Task: estimate the r²SCAN result for Au2Pb (Fd-3m) (+3.6% biaxial strain in the (110) plane, other dimensions held).
Answer: computed E$_g$ 0.00 eV
Measurements on unstrained Au2Pb (Fd-3m) find a band gap of 0 eV (a metal, no gap).

Task: estimate the GGA-PBEsol result for Mn2AuZn (P4/mmm) (+2% uniaxial strain along [110], other dimensions held).
Answer: computed E$_g$ 0.00 eV

Q: What does r²SCAN give for Ag$_3$P$_7$Si (P2$_1$/m)?
A: The computed E$_g$ is 0.60 eV.

Q: What does HSE06@PBE give for BiSbSe$_3$ (Cc) (+2% biaxial (100) strain at constant perpendicular cell length)?
A: The computed E$_g$ is 1.22 eV.

Task: estimate the HSE06@PBE result for CdO$_2$Sn (P4mm) (at the lattice parameters of SnZnO$_2$).
Answer: computed E$_g$ 0.98 eV

Task: estimate the HSE06@PBE result for GaAlO3 (R3m) (-0.8% biaxial strain in the (11-20) plane).
Answer: computed E$_g$ 4.74 eV
Measurements on GaAlO3 (alloy, R-3c) find a band gap of 6.45 eV (film, XPS energy-loss onset).

Task: estimate the r²SCAN result for Al$_2$GaP$_3$ (Cc).
Answer: computed E$_g$ 1.93 eV

Q: What does PBE0@PBE give for WMoTe4 (P-6m2) (+0.8% uniaxial strain along [1-100])?
A: The computed E$_g$ is 1.75 eV.

Task: estimate the HSE06@PBE result for KMgN$_2$Y (P$\bar{4}$m2) (at a pressure of 3 GPa).
Answer: computed E$_g$ 2.30 eV

Task: estimate the r2SCAN0 result for Bi$_2$CaMg$_2$ (P$\bar{3}$m1) (uniaxial [1$\bar{1}$00] strain of +1%, laterally clamped).
Answer: computed E$_g$ 1.95 eV

Q: What does HSE06@PBE give for pyrite-type ruthenium disulfide (Pa$\bar{3}$) (+1.5% biaxial (001) strain at constant perpendicular cell length)?
A: The computed E$_g$ is 1.70 eV.
When unstrained RuS2 (Pa-3) is measured, the band gap is 1.3 eV.

Task: estimate the GW (G₀W₀@PBEsol) result for BrClLi$_2$ (P3m1) (-1% (0001) biaxial strain).
Answer: computed E$_g$ 7.67 eV

Task: estimate the GGA-PBE result for Co$_3$FeMnPd$_3$ (Pmmm) (at the lattice parameters of MnFeCo$_3$Ni$_3$).
Answer: computed E$_g$ 0.00 eV

Task: estimate the PBE0@PBE result for ZnWO4 (F-43m) (on the lattice of ZnTeO4).
Answer: computed E$_g$ 7.43 eV

Q: What does PW91 give for Hf$_2$O$_8$TiZr (P$\bar{4}$m2) (at a pressure of 1.5 GPa)?
A: The computed E$_g$ is 2.30 eV.

Q: What does HSE06@PBE give for Ga$_2$GeMgN$_4$ (Pmm2) (+2% biaxial (001) strain at constant perpendicular cell length)?
A: The computed E$_g$ is 2.12 eV.

Task: estimate the GGA-PBE result for CdMnTi2O6 (R3) (-0.75% biaxial strain in the (0001) plane) (remark: doubtful).
Answer: computed E$_g$ 1.47 eV

Task: estimate the vdW-DF-cx result for CaGa$_2$O$_8$Si$_2$ (P$\bar{3}$c1).
Answer: computed E$_g$ 3.79 eV

Task: estimate the PBE0@PBE result for Al$_3$GaO$_6$ (R$\bar{3}$) (+2% (0001) biaxial strain).
Answer: computed E$_g$ 6.48 eV
In experiments on Al3GaO6 (alloy, R-3c), the band gap is 7.88 eV (film, XPS energy-loss onset).

Task: estimate the GW (G₀W₀@PBE) result for AlAsInP (Pmm2).
Answer: computed E$_g$ 1.65 eV

Q: What does GGA-PBE give for PbS$_6$Ta$_2$ (C2/m)?
A: The computed E$_g$ is 0.00 eV.

Q: What does GGA-PBE give for WS$_2$ (tungsten disulfide) (P6$_3$/mmc) (+2.4% (0001) biaxial strain)?
A: The computed E$_g$ is 0.76 eV.
Experimentally, WS2 (layered van der Waals crystal, P63/mmc) has a band gap of 1.4 eV (300 K, ionic liquid-gated ambipolar transistor transfer curves).

Q: What does HSE06@PBE give for S (sulfur) (P3$_2$21)?
A: The computed E$_g$ is 3.61 eV.
Experiment gives S (native sulfur, Fddd) a band gap of 2.6 eV (approximate).

Task: estimate the HSE06@PBE result for GeHf$_5$N$_8$ (Pm).
Answer: computed E$_g$ 2.32 eV

Task: estimate the HSE06@PBE result for GeHfO$_8$SiZr (I$\bar{4}$m2).
Answer: computed E$_g$ 7.06 eV

Q: What does HSE06@PBE give for Hf$_5$N$_8$Si (R$\bar{3}$m)?
A: The computed E$_g$ is 2.24 eV.

Q: What does LDA give for MoO$_6$W (Pmm2) (+1.5% biaxial (010) strain at constant perpendicular cell length) (remark: doubtful: the gap is so narrow that the bands may be crossed or inverted)?
A: The computed E$_g$ is 0.13 eV.

Q: What does HSE03 give for InGa3TeSe3 (P3m1) (+3.6% shear strain between [1-100] and [11-20])?
A: The computed E$_g$ is 0.80 eV.

Q: What does GGA-PBEsol give for AgF$_6$GaK$_2$ (Fm$\bar{3}$m) (remark: doubtful)?
A: The computed E$_g$ is 2.00 eV.

Task: estimate the GGA-PBEsol result for HfIn$_3$N$_4$ (Pm$\bar{3}$m) (at the lattice parameters of HfSc$_3$N$_4$).
Answer: computed E$_g$ 0.00 eV

Task: estimate the vdW-DF2 result for Ge$_2$PbSn (R3m).
Answer: computed E$_g$ 0.00 eV

Task: estimate the LDA result for NiP$_4$Si$_3$ (I$\bar{4}$2m) (uniaxial [110] strain of +4.5%, laterally clamped) (remark: doubtful: the gap is so narrow that the bands may be crossed or inverted).
Answer: computed E$_g$ 0.03 eV